{"formula": "Nb14SnSb", "sg": "Cmmm", "xc": "DFT-r2SCAN", "mean atomic volume [A^3/atom]": 18.4}
{"formula": "Gd2H4Se", "sg": "R-3m", "xc": "DFT-r2SCAN", "mean atomic volume [A^3/atom]": 13.0}
{"formula": "RbNa2GaI4", "sg": "P2/m", "xc": "r²SCAN+rVV10", "mean atomic volume [A^3/atom]": 37.2}
{"formula": "Ba8PtIn2", "sg": "C2/m", "xc": "DFT-r2SCAN", "mean atomic volume [A^3/atom]": 43.6}
{"formula": "DySb", "sg": "Fm-3m", "experimental value": "volume = 29.12 Å³/atom (diffraction)", "xc": "r²SCAN+rVV10", "mean atomic volume [A^3/atom]": 29.2}
{"formula": "CeCoP", "sg": "I4_1md", "xc": "DFT-r2SCAN", "mean atomic volume [A^3/atom]": 17.4}
{"formula": "NaTiVF6", "sg": "C2/c", "xc": "r²SCAN+U", "mean atomic volume [A^3/atom]": 13.2}
{"formula": "BaZnGa3", "sg": "I-4m2", "xc": "DFT-r2SCAN", "mean atomic volume [A^3/atom]": 22.0}
{"formula": "Hg4GeS6", "sg": "Cc", "xc": "r²SCAN+rVV10", "mean atomic volume [A^3/atom]": 23.6}
{"formula": "Ba6GaN", "sg": "R-3", "xc": "DFT-r2SCAN", "mean atomic volume [A^3/atom]": 45.9}
{"formula": "C8H8Cu3Na2O16", "sg": "P-1", "experimental value": "volume = 11.77 Å³/atom (293 K, diffraction)", "xc": "r²SCAN+U+rVV10", "mean atomic volume [A^3/atom]": 11.1}
{"formula": "C14 WBe2", "sg": "P63/mmc", "xc": "DFT-r2SCAN", "mean atomic volume [A^3/atom]": 10.4}
{"formula": "La2GaSi2", "sg": "Immm", "xc": "DFT-r2SCAN", "mean atomic volume [A^3/atom]": 23.7}
{"formula": "Cs2KNpCl6", "sg": "R-3m", "xc": "r²SCAN+rVV10", "mean atomic volume [A^3/atom]": 35.9}
{"formula": "V5NiRh6", "sg": "Immm", "xc": "DFT-r2SCAN", "mean atomic volume [A^3/atom]": 13.2}
{"formula": "Si(CN2)2", "sg": "Pn-3m", "xc": "DFT-r2SCAN", "mean atomic volume [A^3/atom]": 20.9}
{"formula": "Cu7Mn11O24", "sg": "P1", "xc": "r²SCAN+U", "mean atomic volume [A^3/atom]": 10.4}
{"formula": "Ti10AuSb5", "sg": "I422", "xc": "DFT-r2SCAN", "mean atomic volume [A^3/atom]": 18.3}
{"formula": "C18H8N4O2", "sg": "C2/m", "experimental value": "volume = 10.04 Å³/atom (296 K, diffraction)", "xc": "r²SCAN+rVV10", "mean atomic volume [A^3/atom]": 9.5}
{"formula": "Na4Pu3AsS8", "sg": "R-3m", "xc": "DFT-r2SCAN", "mean atomic volume [A^3/atom]": 23.0}
{"formula": "La11Pd4Al9", "sg": "Cmmm", "xc": "DFT-r2SCAN", "mean atomic volume [A^3/atom]": 25.9}
{"formula": "RbCuIrBr6", "sg": "C2", "xc": "r²SCAN+rVV10", "mean atomic volume [A^3/atom]": 31.4}
{"formula": "BaSrRhCu", "sg": "R3m", "xc": "r²SCAN+rVV10", "mean atomic volume [A^3/atom]": 32.4}
{"formula": "TiNiZn2", "sg": "I4/mmm", "xc": "DFT-r2SCAN", "mean atomic volume [A^3/atom]": 13.4}
{"formula": "Zr2IrP", "sg": "P2_1/m", "xc": "DFT-r2SCAN", "mean atomic volume [A^3/atom]": 18.2}
{"formula": "NaCeCuTe3", "sg": "Cmcm", "xc": "r²SCAN+rVV10", "mean atomic volume [A^3/atom]": 29.2}
{"formula": "NpTi2O6", "sg": "C2/m", "xc": "DFT-r2SCAN", "mean atomic volume [A^3/atom]": 12.4}
{"formula": "LiCd2GaO4", "sg": "I-4", "xc": "DFT-r2SCAN", "mean atomic volume [A^3/atom]": 13.2}
{"formula": "Sc2RhAl", "sg": "Fm-3m", "xc": "DFT-r2SCAN", "mean atomic volume [A^3/atom]": 18.0}
{"formula": "Y3AuZn2", "sg": "P4/mmm", "xc": "DFT-r2SCAN", "mean atomic volume [A^3/atom]": 22.7}
{"formula": "Co4Ge5", "sg": "P-4c2", "xc": "DFT-r2SCAN", "mean atomic volume [A^3/atom]": 13.7}
{"formula": "SrLaMnTiO6", "sg": "Pc", "xc": "r²SCAN+U", "mean atomic volume [A^3/atom]": 12.1}